Calculated properties

At the DFT (r2SCAN) level, Cr3Co3Ir2 in P-6m2 (+1.6% biaxial strain in the (0001) plane) shows a density of electronic states g(E) within roughly 0.2 eV on either side of the Fermi level of 1.042 states/eV per atom, a strain energy per atom of 11.06 meV/atom and a mean in-plane stress σ∥ (positive = tensile) of 9.042 GPa.
At the DFT (PBEsol) level, AlRu2W in Fm-3m shows a density of electronic states g(E) within roughly 0.2 eV on either side of the Fermi level of 0.978 states/eV per atom and an average vF of 2.589 10⁵ m/s.
According to revTPSS, Mn2STe in R3m (+1.5% shear strain between [0001] and [11-20]) has a density of electronic states g(E) within roughly 0.2 eV on either side of the Fermi level of 0.362 states/eV per atom, an average vF of 1.902 10⁵ m/s, a spin polarization ratio near the Fermi energy of -45.50 % and a largest local spin magnetic moment μ_spin of 4.369 Bohr magnetons.
According to DFT (PBEsol), PbSiSn in Cm (same cell size and shape as SnGeSi) has a density of electronic states g(E) within roughly 0.2 eV on either side of the Fermi level of 0.087 states/eV per atom.
At the DFT (PBEsol) level, BSi2Ti6 in P-62m shows a density of electronic states g(E) within roughly 0.2 eV on either side of the Fermi level of 0.660 states/eV per atom.
At the r2SCAN+D4 level, AsBi3Zn6 in R-3m shows a density of electronic states g(E) within roughly 0.2 eV on either side of the Fermi level of 0.281 states/eV per atom.
According to LAK, BaCFeO2 in P4/mmm has a density of electronic states g(E) within roughly 0.2 eV on either side of the Fermi level of 0.151 states/eV per atom, a spin polarization ratio near the Fermi energy of 14.92 % and a largest local spin magnetic moment μ_spin of 3.261 Bohr magnetons.
According to DFT (LDA), BrPW in P-6m2 has a density of electronic states g(E) within roughly 0.2 eV on either side of the Fermi level of 0.788 states/eV per atom.
At the DFT (PBEsol) level, Ti2MoCo in P4/mmm shows a density of electronic states g(E) within roughly 0.2 eV on either side of the Fermi level of 0.983 states/eV per atom, an average vF of 2.769 10⁵ m/s, a spin polarization ratio near the Fermi energy of -4.28 % and a largest local spin magnetic moment μ_spin of 0.265 Bohr magnetons.
According to LAK, AlNbRu6 in P4/mmm has a density of electronic states g(E) within roughly 0.2 eV on either side of the Fermi level of 1.221 states/eV per atom.
According to AM05, MnP-type CrP in Pnma (-1.5% biaxial strain in the (100) plane) has a density of electronic states g(E) within roughly 0.2 eV on either side of the Fermi level of 0.841 states/eV per atom.
According to DFT (PBE), YAg4In in F-43m (-1.5% biaxial strain in the (001) plane) (remark: doubtful) has a density of electronic states g(E) within roughly 0.2 eV on either side of the Fermi level of 0.083 states/eV per atom.
According to DFT (PBE), CNbSiTa in P4/mmm (same cell size and shape as HfTaCSi) has a density of electronic states g(E) within roughly 0.2 eV on either side of the Fermi level of 0.551 states/eV per atom and an average vF of 5.724 10⁵ m/s.
At the optB88-vdW level, Heusler Ag2InLi in Fm-3m shows a density of electronic states g(E) within roughly 0.2 eV on either side of the Fermi level of 0.284 states/eV per atom, an average vF of 12.18 10⁵ m/s, a Voigt–Reuss–Hill shear modulus of 15.75 GPa, a Hill Young's modulus EH of 43.60 GPa, an elastic constant C11 of 68.48 GPa and an elastic constant C12 of 59.98 GPa.
At the DFT (r2SCAN) level, a sheet of PdNb2Se6 (on the lattice of PdNb2S6) shows a density of electronic states g(E) within roughly 0.2 eV on either side of the Fermi level of 0.193 states/eV per atom.
At the DFT (PBEsol) level, Ag2InO5V in P4mm (remark: doubtful) shows a density of electronic states g(E) within roughly 0.2 eV on either side of the Fermi level of 0.212 states/eV per atom.
According to DFT (PBEsol), CuSe in Fm-3m has a density of electronic states g(E) within roughly 0.2 eV on either side of the Fermi level of 0.491 states/eV per atom, an average vF of 8.582 10⁵ m/s, a Voigt–Reuss–Hill shear modulus of 36.12 GPa, a Hill Young's modulus EH of 97.29 GPa, an elastic constant C11 of 200.6 GPa and an elastic constant C12 of 58.44 GPa.
At the rSCAN level, VN (vanadium nitride) in P6_3/mmc shows a density of electronic states g(E) within roughly 0.2 eV on either side of the Fermi level of 0.495 states/eV per atom and an average vF of 2.662 10⁵ m/s.
At the DFT (PBE) level, As2Ga3N in P3m1 (+1% [0001] uniaxial strain, lateral dimensions fixed) shows a density of electronic states g(E) within roughly 0.2 eV on either side of the Fermi level of 0.108 states/eV per atom, a strain energy per atom of 0.930 meV/atom and a stress along the uniaxial loading direction (positive for tension) of 1.596 GPa.
At the DFT (PBEsol) level, AlNi in R-3m (under biaxial strain of +4.5% in the (0001) plane, other dimensions fixed) shows a density of electronic states g(E) within roughly 0.2 eV on either side of the Fermi level of 0.403 states/eV per atom, an average vF of 6.434 10⁵ m/s, a strain energy per atom of 45.57 meV/atom and a mean in-plane stress σ∥ (positive = tensile) of 12.12 GPa.
According to AM05, TaRhCo2 in P4/mmm (+0.75% biaxial strain in the (100) plane) has a density of electronic states g(E) within roughly 0.2 eV on either side of the Fermi level of 0.858 states/eV per atom and an average vF of 3.019 10⁵ m/s.
At the DFT (r2SCAN) level, Cr3Mn3Pt2 in P-6m2 (same cell size and shape as Mo3Mn3Pt2) (remark: doubtful) shows a density of electronic states g(E) within roughly 0.2 eV on either side of the Fermi level of 1.034 states/eV per atom.
At the PW91 level, TaZn2 in Cmmm (+1.6% strain applied along the [001] axis) shows a density of electronic states g(E) within roughly 0.2 eV on either side of the Fermi level of 0.284 states/eV per atom.
At the DFT (PBEsol) level, hcp Co in P63/mmc (+1% biaxial strain in the (0001) plane) shows a density of electronic states g(E) within roughly 0.2 eV on either side of the Fermi level of 0.854 states/eV per atom, a spin polarization ratio near the Fermi energy of -62.06 %, a largest local spin magnetic moment μ_spin of 1.594 Bohr magnetons and a mean in-plane stress σ∥ (positive = tensile) of 4.880 GPa. Experiment gives unstrained Co (P63/mmc) an ordered moment of 1.71 μB (powder, for Co).